DFT results

Task: estimate the DFT-LDA result for InScO3 (space group R3c, no. 161).
Answer: theoretical smallest direct gap 2.798 eV

Task: estimate the PBE0 result for tetragonal PbTiO3 (space group P4mm) (+0.8% uniaxial strain along [001]).
Answer: theoretical smallest direct gap 4.600 eV

Q: What does GGA-PBEsol give for orthorhombic ZnSb (space group Pbca, no. 61) (-2% uniaxial strain along [100]) (remark: doubtful: the gap is so narrow that the bands may be crossed or inverted)?
A: The theoretical smallest direct gap is 0.395 eV.

Task: estimate the PBE0@PBE result for a sheet of AuI.
Answer: theoretical smallest direct gap 3.920 eV

Measurements on MoSe1.5Te0.5 (alloy, P63/mmc) find an optical gap of 1.42 eV (1 layer, photoluminescence peak).
Q: What does HSE06@PBE give for ordered MoSe1.5Te0.5 (space group Pmm2, no. 25) (-0.75% biaxial strain in the (010) plane)?
A: The theoretical smallest direct gap is 1.286 eV.

Task: estimate the HSE06@PBE result for MgCdSSe (space group Pmm2) (-0.5% uniaxial strain along [010]).
Answer: theoretical smallest direct gap 2.572 eV

Task: estimate the r2SCAN+rVV10 result for SnZnO2 (space group Cmc21, no. 36).
Answer: theoretical smallest direct gap 1.677 eV

Q: What does GGA-PBEsol give for ordered Si0.625Ge0.375 (space group P-43m, no. 215) (-2.25% uniaxial strain along [110], other dimensions held)?
A: The theoretical smallest direct gap is 0.175 eV.